Computed values

compound	symmetry	case	measured	theory	remark	result
GaLiSe2	I-42d, No. 122	-	-	rSCAN	-	harmonic mean of the directional hole effective masses 0.485 m₀
Zn4Hg2S3Te3	P3m1, No. 156	-	-	SG4	-	elastic stiffness constant C44 12.66 GPa; ν (Hill average) 0.358; longitudinal sound speed in the polycrystalline material 3.530 km s⁻¹; transverse acoustic velocity vT in polycrystalline form 1.662 km s⁻¹; θD from elastic constants 189.4 K
GaPdNb	P6_3/mmc, No. 194	-	-	DFT (PBEsol)	-	average DOS within approximately ±0.2 eV of the Fermi level 0.586 states/eV per atom; G_VRH 69.20 GPa; polycrystalline Young's modulus (Hill) 184.6 GPa; elastic stiffness constant C11 317.9 GPa; elastic stiffness constant C12 141.7 GPa; elastic stiffness constant C13 122.2 GPa
TiCaF6	Fm-3m, No. 225	-	-	HSE06+BSE	-	electron–hole binding energy of the lowest direct excitonic state 3.777 eV; lowest bright exciton energy 4.527 eV; RI at 589 nm (incl. excitons) 1.563
PdPtCa2	Fm-3m, No. 225	-	-	DFT (LDA)	without LO-TO splitting	highest-frequency Γ mode without LO–TO splitting 233 cm^-1
Ga3Ru	P4_2/mnm, No. 136	-	a = 6.473, c = 6.706 Å (diffraction)	hybrid DFT (HSE06)	-	mean distance to the closest neighbouring atom 2.446 angstrom; lattice parameter along the a axis 6.462 angstrom; c lattice constant 6.708 angstrom; mean bond length at the Ru site for 9-fold coordination 2.552 angstrom
SnSi3	Pmmn	on the lattice of GeSi3	-	hybrid DFT (HSE06)	-	calculated minimum direct band gap 0.682 eV
Pd2P	Fm-3m, No. 225	-	-	RPA@r2SCAN	-	heat of formation -0.35 eV per atom
Al3PAs2	Imm2, No. 44	-	-	DFT (PBEsol)	-	ε(0) 11.2
scheelite-type VLuO4	I4_1/a, No. 88	-	VLuO4 (I41/amd): volume = 12.80 Å³/atom (298 K, diffraction)	WC	-	mean atomic volume 11.2 Å^3/atom
Al2GaN3	Cmc2_1, No. 36	-	Al2GaN3 (alloy, P63mc): band gap = 4.87 eV (film, optical transmittance and reflectance)	evGW0@r2SCAN	-	calculated band gap Eg 5.47 eV
HfSrO3	R3c, No. 161	on the lattice of SrTiO3	-	DFT (r2SCAN)	without LO-TO splitting	highest-frequency Γ mode without LO–TO splitting 975 cm^-1
SrLiNaSiO4	I-4, No. 82	-3% biaxial strain in the (001) plane	-	evGW0@r2SCAN	-	calculated minimum direct band gap 7.966 eV
RhSrKF6	P312, No. 149	-	-	HISS	-	calculated minimum direct band gap 5.951 eV; G_VRH 21.45 GPa; polycrystalline Young's modulus (Hill) 56.98 GPa; elastic stiffness constant C11 89.22 GPa; elastic stiffness constant C12 51.99 GPa; elastic stiffness constant C13 43.13 GPa
BaLiP	P-6m2, No. 187	-	-	DFT (PBEsol)	doubtful	ε(0) 26.0
AuSiP2	P-4m2, No. 115	-	-	r2SCAN-L	-	heat of formation -0.07 eV per atom